How well do first-principles methods describe Lu3Ir2Ge3 (Cmcm)?

Volume
- calculated, r2SCAN: 19.03 Å³/atom
- calculated, PBE: 19.41 Å³/atom
- measured: 19.00 Å³/atom (diffraction)